First-principles data

Within r2SCAN, Ga2O3 [R-3, No. 148] (remark: without LO-TO splitting) is found to have an ω_max(Γ) of 691 1/cm. In experiments on Ga2O3 (monoclinic beta, C2/m), the highest zone-centre phonon is 766.7 cm⁻¹ (single crystal, 300 K, Raman scattering). Within r2SCAN, ScZrW4 [F-43m, No. 216] (-1.5% (111) biaxial strain) (remark: without LO-TO splitting) is found to have an ω_max(Γ) of 262 1/cm. Within PET-MAD-S 1.6 (machine-learned potential), SrInF6 [Fm-3m, No. 225] (lattice parameters set to CaInF6 values) (remark: without LO-TO splitting) is found to have an ω_max(Γ) of 600 1/cm. Within PBEsol, InGaPSb [P3m1, No. 156] (-3% (0001) biaxial strain) (remark: without LO-TO splitting) is found to have an ω_max(Γ) of 306 1/cm. Ba3La4Se9 [R3, No. 146] was studied in SevenNet-l3i5 (machine-learned potential) (remark: without LO-TO splitting), where its ω_max(Γ) equals 192 1/cm. YOs2P2 [I4/mmm, No. 139] was studied in SG4 (remark: without LO-TO splitting), where its ω_max(Γ) equals 469 1/cm. Ge4SF6 [R3, No. 146] (pressurized to 1.5 GPa) was studied in r²SCAN+D3(BJ) (remark: without LO-TO splitting), where its ω_max(Γ) equals 512 1/cm. Ni2CuIn [Pmmm, No. 47] was studied in PBEsol (remark: without LO-TO splitting), where its ω_max(Γ) equals 245 1/cm. ordered Mg0.75Cd0.25S [P-4m2, No. 115] was studied in PET-OMAD-S (machine-learned potential) (remark: without LO-TO splitting), where its ω_max(Γ) equals 385 1/cm. Na2YBiO4 [P2/m, No. 10] was studied in rev-vdW-DF2 (remark: without LO-TO splitting), where its ω_max(Γ) equals 466 1/cm. Within r2SCAN, LiSrCuF6 [P312, No. 149] (+1.5% [1-100] uniaxial strain) (remark: without LO-TO splitting) is found to have an ω_max(Γ) of 518 1/cm. Within MACE-MPA-0 (machine-learned potential), MgTlO6I [P312, No. 149] (remark: without LO-TO splitting) is found to have an ω_max(Γ) of 630 1/cm. Within HSE06, ZnZrNi2 [P4/mmm, No. 123] (lattice parameters set to MgZrNi2 values) (remark: without LO-TO splitting) is found to have an ω_max(Γ) of 183 1/cm. GeSb2Se2Te2 [R-3m, No. 166] was studied in LDA (remark: without LO-TO splitting), where its ω_max(Γ) equals 178 1/cm. Within r²SCAN+D3(BJ)-ATM, RbTlS [R3m] (remark: without LO-TO splitting) is found to have an ω_max(Γ) of 213 1/cm. Li2TlPO4 [I-42m, No. 121] was studied in LDA+SOC (remark: without LO-TO splitting), where its ω_max(Γ) equals 984 1/cm.